- Ta5W4Pt (space group P4/mmm): DFT-LDA computed energy band gap 0.00 eV
- orthorhombic SnGa$_4$Sb$_2$Te (space group Fmm2): MACE-MPA-0+D3(BJ) (machine-learned potential) atomic volume 29.0 Å³/atom
- monoclinic Sc$_3$YCNS$_2$ (space group C2/m): r²SCAN+D3(BJ) density of electronic states g(E) within roughly 0.4 eV on either side of the Fermi level 0.249 states/eV per atom, formation energy referenced to the P2/m phases of Y$_4$CNS$_2$ and Sc$_4$CNS$_2$ 43.36 meV atom⁻¹
- orthorhombic SnCa$_2$O$_4$ (space group Pbam), (100) slab, 8.6 Å slab: r²SCAN+rVV10 electron affinity (EA) 3.81 eV
- orthorhombic Pt$_{12}$NbTa$_3$ (space group Fmm2): HSE06 hybrid DFT (remark: doubtful: it includes the strain energy of another functional's geometry) formation energy referenced to the Pmmn phases of TaPt$_3$ and NbPt$_3$ -0.113 meV atom⁻¹
- wurtzite MnTe (space group P6$_3$mc), (11$\bar{2}$0) slab, 8.9 Å slab: optB86b-vdW (remark: not the ground state) workfunction 4.79 eV; vs measured: MnTe (P63mc): work function = 4.2 eV (film, UPS)
- MgHfO3 (space group R-3), (10-11) surface, 8.7 Å film: WC (remark: doubtful: it includes the strain energy of another functional's geometry) γ$_{surf}$ 1.72 J/m²
- tetragonal AlRu$_2$Sc$_3$ (space group P4/mmm): PET-MAD-S 1.6 (machine-learned potential) lowest Γ-point phonon frequency excluding acoustic modes (imaginary reported as negative) 106.0 1/cm
- orthorhombic Zn$_3$Y (space group Pnma), (001) slab, 5.0 Å slab: HSE06 hybrid DFT (remark: doubtful: it includes the strain energy of another functional's geometry) γ$_{surf}$ 1.26 J/m²
- tetragonal Al$_3$Ga$_3$N$_4$P$_2$ (space group P$\bar{4}$m2), carbon-on-phosphorus substitution, 1 of 8 replaced: r2SCAN meta-GGA substitution energy 0.64 eV
- TlHF$_2$, film with its surfaces parallel to the (100) planes, thickness ≈ 9 Å, indices referred to the ordered cell: DFT (PBEsol) electron affinity (EA) 3.32 eV
- SrS3, (100) film, about 13 Å thick, with Te for the outermost S: r2SCAN meta-GGA valence band maximum below the vacuum level 5.29 eV